Computed values

According to GW (G₀W₀@PBE), InTlB$_{2}$O$_{6}$ in R$\bar{3}$ has a computed smallest direct gap of 3.808 eV.

According to HISS, CoBa$_{4}$ in Pm$\bar{3}$m (remark: without LO-TO splitting) has an ω$_{max}$(Γ) of 100 cm^-1.

According to B1WC, MnK$_{2}$CsSe$_{4}$ in I$\bar{4}$2m (UUD spin structure) has a net magnetization of 0.08 μB per atom.

According to HSE12, BaGeAs$_{2}$O$_{8}$ in C2/m has a computed energy gap of 5.54 eV.

According to HSE06, AuSb$_{3}$O$_{6}$ in P2/m (at 5 GPa) has a computed energy gap of 1.37 eV.

Experiment gives SrCl2 (Fm-3m) a band gap of 7.5 eV (Cl K and L2). At the HSE06 level, strontium chloride (SrCl$_{2}$) in P6$_{3}$/mmc shows a computed energy gap of 5.05 eV.

According to LDA, GaAl3P2Sb2 in Amm2 has a computed energy gap of 0.41 eV.

At the HSE06 level, Pb$_{3}$Mg$_{2}$S$_{4}$Se in Imm2 shows a ρ of 4.747 g/cc, a mean nearest-neighbour distance of 2.640 angstrom, a unit-cell parameter a of 4.288 angstrom, a b-axis length of 4.417 angstrom, a unit-cell edge length c of 32.41 angstrom and an average nearest-neighbor distance at the 4-coordinate Pb site of 2.857 angstrom.

Measurements on Lu2O3 (cubic, Ia-3) find a band gap of 5.8 eV. According to M06-SX, lutetium oxide (Lu$_{2}$O$_{3}$) in R$\bar{3}$c has a computed energy gap of 5.87 eV.

According to r²SCAN, Ag$_{2}$Pt$_{9}$Cr in P4/mmm (remark: doubtful) has a compression modulus of 225 GPa.

According to GGA-PBEsol, Au$_{4}$CdLi$_{3}$Ba$_{3}$ in Cm has a ρ of 7.949 g/cc, a mean nearest-neighbour distance of 2.942 angstrom, a b-axis length of 4.538 angstrom, a unit-cell edge length c of 7.936 angstrom, a ∠(a, c) of the conventional cell of 115.7 degrees and an average nearest-neighbor distance at the 10-coordinate Li site of 3.136 angstrom.

At the N12 level, CuIrS$_{4}$ in Cmmm shows a computed energy gap of 0.00 eV.

According to r²SCAN, AlHgZr$_{2}$ in P4/mmm has a V/N of 20.1 Å3/atom.

At the PET-OMat-S (machine-learned potential) level, V$_{2}$Ru$_{2}$CN$_{3}$ in Cmmm shows a wavenumber of the lowest-lying optical phonon at the Brillouin zone centre (negative if imaginary) of -255.3 cm^-1.

According to LDA, Ge$_{3}$Bi$_{2}$Se$_{2}$Te$_{4}$ in R3m (remark: doubtful: it includes the strain energy of another functional's geometry) has a heat of formation of -0.15 eV/atom.

At the GGA-PBEsol level, GaRuH$_{6}$ in R$\bar{3}$ (remark: without LO-TO splitting) shows an ω$_{max}$(Γ) of 1830 cm^-1.

At the GGA-PBEsol level, Ca2Au3As4 in P4mm shows a V/N of 20.7 Å3/atom.

According to HSE06, Sc$_{2}$CoO in R$\bar{3}$m (remark: without LO-TO splitting) has an ω$_{max}$(Γ) of 394 cm^-1.

At the GGA-PBEsol level, PbSnIn$_{2}$Cu$_{8}$Sb$_{4}$ in Cmmm (remark: doubtful: it relaxed to a cell whose proportions differ from the given one's by over 8%) shows a V/N of 19.2 Å3/atom.

At the MACE-MPA-0 (machine-learned potential) level, CdMn$_{3}$O$_{4}$ in Pmmm (remark: not the ground state) shows a V/N of 12.2 Å3/atom.

According to sX-LDA, Bi$_{2}$CuAgO$_{2}$Se$_{2}$ in P$\bar{4}$m2 has a computed smallest direct gap of 1.396 eV.

According to MACE-MPA-0+D3(BJ) (machine-learned potential), ordered As$_{2}$Te$_{1.5}$S$_{1.5}$ in Cm (biaxially strained by +1.2% in the (001) plane) has a V/N of 25.7 Å3/atom.

According to TASK, a 2D form of ordered W$_{0.5}$Mo$_{0.5}$O$_{3}$ (+0.8% equibiaxial in-plane strain) has a m$_{e}$* of 0.64 m₀.

According to r²SCAN, BiHfSr$_{2}$O$_{6}$ in P2$_{1}$/c has a unit-cell parameter a of 5.862 angstrom, a b-axis length of 5.968 angstrom, a unit-cell edge length c of 10.18 angstrom, a ρ of 7.501 g/cc, a mean nearest-neighbour distance of 2.177 angstrom and a ∠(a, c) of the conventional cell of 125.1 degrees.